Calculated properties

Task: estimate the rSCAN result for CuPt₂Co (space group P4/mmm).
Answer: net magnetic moment μ 0.6 μB per atom

Q: What does WC give for Fe₇Rh (space group Fm3̄m)?
A: The net magnetic moment μ is 2.4 μB per atom.

Q: What does v2-sregTM give for Fe₇Mo (space group P6̄m2) (remark: doubtful)?
A: The net magnetic moment μ is 0.1 μB per atom.

Task: estimate the PBEsol+SOC result for Pd₅Co (space group R32) (-2% biaxial strain in the (0001) plane).
Answer: net magnetic moment μ 0.6 μB per atom

Q: What does rev-vdW-DF2 give for PtSn₂VS₈ (space group P3̄m1) (on the lattice of VSn2PtSe8)?
A: The net magnetic moment μ is 0.1 μB per atom.

Q: What does r2SCAN give for AlCo₄Fe₂Si (space group P4/nmm) (on the lattice of Fe2Co4AlGa)?
A: The net magnetic moment μ is 1.4 μB per atom.
In experiments on Co2FeAl0.5Si0.5 (alloy, Heusler, Fm-3m), the saturation moment per atom is 1.38 μB (epitaxial film, low temperature, SQUID magnetometry).

Q: What does PBEsol+SOC give for ZnCo (space group Pmmn) (on the lattice of PdZn)?
A: The net magnetic moment μ is 0.7 μB per atom.

Task: estimate the r2SCAN result for PdPt₂Co₅ (space group R3m) (spins ferromagnetic).
Answer: net magnetic moment μ 1.3 μB per atom

Task: estimate the PBEsol result for PuGa2 (space group P6/mmm) (+2.25% biaxial strain in the (11-20) plane).
Answer: net magnetic moment μ 1.9 μB per atom

Q: What does HSE06 give for Ta2VO6 (space group P42/mnm) (remark: not the ground state)?
A: The net magnetic moment μ is 0.3 μB per atom.

Task: estimate the PBEsol result for Zr2CrRh (space group Cmmm).
Answer: net magnetic moment μ 0.2 μB per atom

Q: What does LDA give for MoScMg₂O₆ (space group C2/m) (remark: doubtful)?
A: The net magnetic moment μ is 0.1 μB per atom.

Q: What does PBEsol give for VTiMnO₄ (space group Cm)?
A: The net magnetic moment μ is 0.4 μB per atom.

Task: estimate the r2SCAN result for Na2Mn3Cl8 (space group R-3m) (spins parallel).
Answer: net magnetic moment μ 1.2 μB per atom

Task: estimate the AM05 result for Co₃Ti₃Ge₂Si (space group P6̄2m) (-3% uniaxial strain along [11-20]).
Answer: net magnetic moment μ 0.0 μB per atom

Q: What does PBEsol give for V₂Sr₃Se₇ (space group I4/mmm)?
A: The net magnetic moment μ is 0.2 μB per atom.

Q: What does PBEsol give for Co4Ga3Ge (space group R-3m)?
A: The net magnetic moment μ is 0.2 μB per atom.

Task: estimate the LDA (VWN) result for Zr₂HfMn₂S₈ (space group C2/m).
Answer: net magnetic moment μ 0.7 μB per atom

Q: What does r2SCAN give for Cu₂PdCo₂ (space group C2/m) (spins up-up-down)?
A: The net magnetic moment μ is 0.3 μB per atom.

Task: estimate the vdW-DF2 result for Pt₂CoIrSc₄ (space group R3̄m).
Answer: net magnetic moment μ 0.1 μB per atom

Task: estimate the HSE06 result for TiZrSc₆ (space group Pmm2).
Answer: net magnetic moment μ 0.5 μB per atom

Task: estimate the r²SCAN-L result for MnGeCl4 (space group C2/m).
Answer: net magnetic moment μ 0.8 μB per atom

Task: estimate the TM result for UCoGa (space group P-62m) (+0.8% biaxial strain in the (0001) plane).
Answer: net magnetic moment μ 0.5 μB per atom
In experiments on unstrained UCoGa (P-62m), the saturation moment per atom is 0.2167 μB (spontaneous magnetization).

Task: estimate the rev-vdW-DF2 result for Sn₂VSe₆ (space group C2/m) (+2% uniaxial strain along [010]).
Answer: net magnetic moment μ 0.1 μB per atom